crystal & symmetry & case & method & remark & result & lab value \\
\hline
lithium fluorosulfonate (LiSO$_{3}$F) & No. 12 & 2D sheet, layer count 1 & rVV10 & - & CBM depth below vacuum 2.3 eV & - \\
AlB2-type molybdenum diboride & - & $\mathrm{Al_{Mo}}$, site fraction 1/8 & DFT-r2SCAN & - & DOS within ~0.4 eV of E$_{F}$ 0.407 states/eV per atom & - \\
Mn2Rh3Ge & - & (010) film, about 13 Å thick (on the ordered crystal's own axes) & PBEsol+DMFT & - & largest lasting magnetic moment of any d shell in the paramagnetic regime 4.066 μB; largest equal-time local magnetic moment of any d shell 4.151 μB & - \\
In2Te & P-3m1 & (0001) surface, 11.0 Å film & SevenNet-l3i5 (machine-learned potential) & - & surface energy σ 0.1 J/m2 & - \\
rhombohedral bismuth selenide & - & $\mathrm{Re_{Bi}}$, site fraction 1/14 & DFT-HSE06 & doubtful: it includes the strain energy of another functional's geometry & substitution energy E$_{sub}$ 2.0 eV & - \\
MnPtGe & No. 187 & - & DFT-r2SCAN & - & net spin moment 1.3 μB per atom & MnPtGe (P-62c): saturation moment per atom 1.1 μB (powder, 1.8 K, SQUID magnetometry) \\
V$_{2}$Ti$_{2}$MoC$_{5}$ & No. 160 & $\mathrm{Ti_{V}}$[0] (site 2 of 2), 40-atom supercell & DFT-r2SCAN & doubtful: the cells may differ in a second way, such as a distortion that only some of them made, so their differences needn't come from the stated change & DOS within ~0.4 eV of E$_{F}$ 0.361 states/eV per atom & - \\
HfNbTi$_{2}$C$_{4}$ & No. 2 & - & HSE12+SOC & - & DOS within ~0.4 eV of E$_{F}$ 0.160 states/eV per atom & - \\
Ba2Mg3Pt2 & C2/m & (110) surface, 8.0 Å film & DFT-PBEsol & - & vacuum work function 2.5 eV & - \\
Ti4SiBi2 & I4/mcm & (101) surface, 8.9 Å film & DFT-r2SCAN & - & average nearest-neighbor distance 2.602 angstrom; extent of the slab's atomic coordinates along the surface normal 7.822 angstrom; shortest nearest-neighbor distance 2.449 angstrom & - \\
In2MnZnF6 & Fm-3m & Sb substituting for Mn, 1 in 4 & mBEEF & doubtful: the moment doesn't fit the electron count, so bands are partly filled on this k-mesh & M$_{tot}$ per cell 14.45 μB; largest local magnetic moment (spin contribution) 4.633 μB & - \\
Ba$_{2}$Nb$_{2}$O$_{7}$ & No. 12 & $\mathrm{Sr_{Ba}}$, site fraction 1/6 & DFT-r2SCAN & - & a-axis length 7.914 angstrom; unit-cell edge length b 10.40 angstrom; lattice parameter c 5.449 angstrom; average of the 6 shortest interatomic distances from the doping site 2.523 angstrom; relative change in volume per atom -2.126 % & - \\
Cs2AgBiI5Br & I4mm & - & PET-MAD-S 1.6 (machine-learned potential) & - & volume per atom 43 Å^3/atom & - \\
Mo$_{2}$W$_{3}$Al & No. 8 & - & EAM (force field) & - & polycrystalline shear modulus in the Voigt-Reuss-Hill approximation 106.0 GPa; E$_{VRH}$ 277.6 GPa; maximum phonon frequency at Γ (simulation cell) 313.7 1/cm; enthalpy of mixing ΔH$_{mix}$ from the C2/m end members Mo$_{5}$Al and W$_{5}$Al -10.37 meV atom⁻¹; Hill-averaged Poisson ratio 0.309; aggregate compressional wave velocity V$_{P}$ 5.384 km s⁻¹ & - \\
Ba$_{3}$Mg$_{2}$As$_{4}$(010) slab & No. 12 & d$_{slab}$ = 9.1 Å & DFT-HSE06 & - & calculated lowest direct band-gap energy E$_{dir}$ 0.748 eV & - \\
Nb$_{6}$Mo & No. 12 & - & DFT-PBEsol & without LO-TO splitting & maximum zone-center phonon frequency (no LO-TO splitting) 224 1/cm & - \\
TiMn2Al & Fm-3m & - & TM & doubtful & calculated bandgap 0.0 eV & - \\
MgGeNb2O8 & Cm & neutral Mg interstitial, 36-atom cell, from the pure elements & MACE-MPA-0 (machine-learned potential) & - & energy of formation -1.0 eV & - \\
VMn$_{2}$As & No. 225 & - & DFT-HSE06 & doubtful & calculated lowest direct band-gap energy E$_{dir}$ 0.633 eV & - \\
LiFeCl$_{4}$ & No. 82 & - & DFT (LDA) & doubtful & electron effective mass 4.59 m_e & - \\
Ir$_{6}$Zn$_{3}$Al$_{2}$Ga & No. 65 & - & DFT-HSE06 & - & enthalpy of formation -0.7 eV/atom & - \\
LaMn$_{12}$ & No. 139 & - & DFT-PBEsol & doubtful & a-axis length 8.320 angstrom; lattice parameter c 4.522 angstrom & - \\
MnGaGe(001) slab & No. 139 & d$_{slab}$ = 5.7 Å & DFT-r2SCAN & - & net spin moment 1.2 μB per atom & - \\
NiNb$_{2}$S$_{4}$TeSe & No. 2 & - & rVV10 & - & polycrystalline shear modulus in the Voigt-Reuss-Hill approximation 18.74 GPa; E$_{VRH}$ 48.55 GPa; maximum phonon frequency at Γ (simulation cell) 360.3 1/cm; enthalpy of mixing ΔH$_{mix}$ from the C2/m end members NiNb$_{2}$S$_{4}$Se$_{2}$ and NiNb$_{2}$S$_{4}$Te$_{2}$ -0.273 meV atom⁻¹; Hill-averaged Poisson ratio 0.295 & - \\
Pt3In2 & P63/mmc & Cd substituting for In (site 2 of 3), 1 in 16 & DFT-PBEsol & - & DOS within ~0.4 eV of E$_{F}$ 0.281 states/eV per atom & - \\
KPbP & No. 186 & $\mathrm{P_{Pb}}$[0], pure-element reservoirs, 24-atom supercell & r2SCAN+rVV10 & - & energy of formation 0.9 eV & - \\
CsBeBr3 & R3m & Cl substituting for Br, 1 in 27 & r2SCAN0 & - & calculated max. energy gap near E$_{F}$ 6.705 eV; calculated occupied-unoccupied gap 6.705 eV & - \\
MgMnRh$_{2}$ & No. 123 & $\mathrm{Mn_{Rh}}$[0], 32-atom supercell & DFT-PBEsol & - & DOS within ~0.4 eV of E$_{F}$ 0.639 states/eV per atom; spin polarization near the Fermi level -0.50 %; M$_{tot}$ per cell 3.893 μB; largest local magnetic moment (spin contribution) 3.469 μB & - \\
RuAl$_{6}$Si$_{2}$(10$\bar{1}$0) slab & No. 189 & d$_{slab}$ = 5.8 Å & DFT-HSE06 & doubtful: it includes the strain energy of another functional's geometry & surface energy σ 1.0 J/m2 & - \\
HfPt$_{4}$S$_{4}$Se$_{6}$ & No. 12 & $\mathrm{V_{S}}$[0] (next to 2 Hf and 1 Pt), 30-atom supercell & r2SCAN+D3(BJ) & - & calculated max. energy gap near E$_{F}$ 0.465 eV; calculated occupied-unoccupied gap 0.465 eV & - \\
4H-germanium & - & $\mathrm{S_{Ge}}$ (site 1 of 2), site fraction 1/32 & rev-vdW-DF2 & doubtful: it includes the strain energy of another functional's geometry & substitution energy E$_{sub}$ 0.4 eV & - \\
CuGeSiP$_{3}$ & - & slab model of the (010) surface, film thickness ~8 Å, plane indexed on the ordered lattice & DFT-PBEsol & - & DOS within ~0.2 eV of E$_{F}$ 0.249 states/eV per atom & - \\